Calculated properties

We ran PET-MAD-S 1.6 (machine-learned potential) on ScGaO₃ (scandium gallium oxide) (space group R32, No. 155) and found that its lowest optical phonon at the zone centre (negative if imaginary) is 181.3 cm⁻¹, its mean lattice thermal conductivity at 300 K is 7.958 W/(m K), its lattice thermal conductivity across the c axis at 300 K is 8.037 W/(m K), its lattice thermal conductivity along the c axis at 300 K is 7.800 W/(m K) and its mean lattice thermal conductivity at 300 K with a single isotope of each element is 7.984 W/(m K).
When MgZrRuRh (space group F-43m) is calculated with HSE06, the lowest optical phonon at the zone centre (negative if imaginary) is 181.6 cm⁻¹.
When TiVGe (titanium vanadium germanide) (space group I4/mmm, No. 139) (+1% [100] uniaxial strain, lateral dimensions fixed) is calculated with PBEsol, the lowest optical phonon at the zone centre (negative if imaginary) is 130.0 cm⁻¹.
We ran PBEsol on ullmannite-type IrBiTe and found that its lowest optical phonon at the zone centre (negative if imaginary) is 73.84 cm⁻¹, its mean lattice thermal conductivity at 300 K is 12.56 W/(m K) and its mean lattice thermal conductivity at 300 K with a single isotope of each element is 12.71 W/(m K).
When L12 FePd3 (space group Pm-3m) (at 2.5 GPa) is calculated with MACE-MPA-0 (machine-learned potential), the lowest optical phonon at the zone centre (negative if imaginary) is 135.4 cm⁻¹.
When GeSe2 (space group R-3m) (on the lattice of HfSe2) is calculated with HSE06+D3(BJ), the lowest optical phonon at the zone centre (negative if imaginary) is 96.48 cm⁻¹.
We ran HSE06 on Mg3Zr4Al (space group P4/mmm) and found that its lowest optical phonon at the zone centre (negative if imaginary) is 82.40 cm⁻¹.
We ran PET-OMat-S (machine-learned potential) on CoPt₂Sn intermetallic (space group P4/mmm, No. 123) (keeping the RhPt₂Sn lattice) and found that its lowest optical phonon at the zone centre (negative if imaginary) is 42.93 cm⁻¹.
When Hf2S (space group P63/mmc) (+1.2% biaxial strain in the (10-10) plane) is calculated with r2SCAN, the lowest optical phonon at the zone centre (negative if imaginary) is 75.85 cm⁻¹.
When KMg₄PAs₂ (space group P4/mmm, No. 123) is calculated with PET-MAD-S 1.6+D3(BJ) (machine-learned potential), the lowest optical phonon at the zone centre (negative if imaginary) is 60.54 cm⁻¹, the mean lattice thermal conductivity at 300 K is 3.049 W/(m K), the lattice thermal conductivity across the c axis at 300 K is 4.053 W/(m K), the lattice thermal conductivity along the c axis at 300 K is 1.040 W/(m K) and the mean lattice thermal conductivity at 300 K with a single isotope of each element is 3.120 W/(m K).
We ran r2SCAN+D4 on anticotunnite dilithium oxide (uniaxial strain ∥ [010]: -0.5%) and found that its lowest optical phonon at the zone centre (negative if imaginary) is 162.4 cm⁻¹, its mean electronic relative permittivity is 2.865 and its long-wavelength refractive index (mean over directions) is 1.692. Measurements on unstrained Li2O (Fm-3m) find an electronic permittivity of 2.68 (infrared reflectivity) and a refractive index of 1.644 (at 589 nm, handbook value).
We ran Stillinger-Weber (force field) on CdZn₅Se₂Te₄ (space group P3m1, No. 156) and found that its lowest optical phonon at the zone centre (negative if imaginary) is 30.50 cm⁻¹.
When Y₃PdAg₂ intermetallic (space group P3̄m1, No. 164) is calculated with HSE06, the lowest optical phonon at the zone centre (negative if imaginary) is 39.24 cm⁻¹.
We ran rVV10 on Tl₂Pb₂S₃ (thallium lead sulfide) (space group C2/m, No. 12) (+1% (001) biaxial strain) and found that its lowest optical phonon at the zone centre (negative if imaginary) is 35.44 cm⁻¹.
When Ti₄O (titanium oxide) (space group Pm3̄m, No. 221) (keeping the Zr₄O lattice) is calculated with HSE06, the lowest optical phonon at the zone centre (negative if imaginary) is -94.06 cm⁻¹.
When Fr₂SnCl₄ (francium tin chloride) (space group I4/mmm, No. 139) is calculated with HSE06, the lowest optical phonon at the zone centre (negative if imaginary) is -84.02 cm⁻¹.
We ran PBEsol on WCo₂ intermetallic (space group Immm, No. 71) and found that its lowest optical phonon at the zone centre (negative if imaginary) is 137.2 cm⁻¹.
When Al₆N₅P (space group P31m, No. 157) is calculated with PET-OMAD-S (machine-learned potential), the lowest optical phonon at the zone centre (negative if imaginary) is 198.5 cm⁻¹, the mean lattice thermal conductivity at 300 K is 67.95 W/(m K), the lattice thermal conductivity across the c axis at 300 K is 65.55 W/(m K), the lattice thermal conductivity along the c axis at 300 K is 72.74 W/(m K) and the mean lattice thermal conductivity at 300 K with a single isotope of each element is 67.98 W/(m K).
When V₅Fe intermetallic (space group Cmmm, No. 65) is calculated with MACE-MPA-0 (machine-learned potential), the lowest optical phonon at the zone centre (negative if imaginary) is 202.6 cm⁻¹.
When BaYF₅ (barium yttrium fluoride) (space group P4/mmm, No. 123) (-2.25% (001) biaxial strain) is calculated with r2SCAN+D3(BJ), the lowest optical phonon at the zone centre (negative if imaginary) is 96.78 cm⁻¹, the mean electronic relative permittivity is 2.575, the long-wavelength refractive index (mean over directions) is 1.605 and the birefringence (extraordinary less ordinary index) is -0.020.
We ran r2SCAN on In2Al (space group C2/m) and found that its lowest optical phonon at the zone centre (negative if imaginary) is 33.53 cm⁻¹.
When Sr3CaSe8 (space group P2) is calculated with PET-MAD-S 1.6+D3(BJ) (machine-learned potential), the lowest optical phonon at the zone centre (negative if imaginary) is 52.26 cm⁻¹.
We ran PET-MAD-S 1.6 (machine-learned potential) on Sc₂In₂S (scandium indium sulfide) (space group R3̄m, No. 166) (uniaxial strain ∥ [112̄0]: -1%) and found that its lowest optical phonon at the zone centre (negative if imaginary) is 46.10 cm⁻¹.
We ran r2SCAN on Ag2CdSiS4 (space group Pmn21) (+1.2% shear strain between [010] and [100]) and found that its lowest optical phonon at the zone centre (negative if imaginary) is 31.55 cm⁻¹.